DFT results

cubic Cr₃Si (Fm3̄m, #225) by PET-OMat-S (machine-learned potential) → volume 12 Å³ per atom; vs measured: Cr3Si (Pm-3n): volume 11.81 Å³/atom (diffraction)
GeS₂, neutral vacancy on the Ge sublattice in a sheet, supercell of 36 atoms by DFT (PBE) → total spin moment ms of the cell 4 Bohr magnetons, largest local spin magnetic moment μ_spin 0.330 Bohr magnetons
tetragonal Ta₂Nb₃CN₄ (110) surface (I4/mmm, #139), 6.6-Å-thick slab by PET-OMat-S (machine-learned potential) → surface energy σ 1.1 J/m²
triclinic PtPdSe₂S₂ (P1̄, #2), Br at the Se position (next to 2 Pt and 1 Se), 12.5% Br-doped by r2SCAN+rVV10 → total spin moment ms of the cell 1 Bohr magnetons, largest local spin magnetic moment μ_spin 0.340 Bohr magnetons
rhombohedral In₅As₄Sb (112̄0) surface (R3m, #160), 4.4-Å-thick slab by DFT (PBEsol) → calculated band gap 1.4 eV
WReO6 (P4/mmm), neutral W vacancy, 32-atom cell, from the pure elements by DFT (PBEsol) → energy of formation 15.7 eV
triclinic In₃As₂Sb (P1, #1), neutral As antisite on the Sb site (site 2 of 2), supercell of 24 atoms by DFT (r2SCAN) → average displacement of first-nearest-neighbor atoms away from the defect site -0.118 Å, largest displacement magnitude among host-lattice atoms 0.166 Å
tetragonal CsRbAu₂ (P4/mmm, #123) by hybrid DFT (HSE06) → calculated band gap 0.5 eV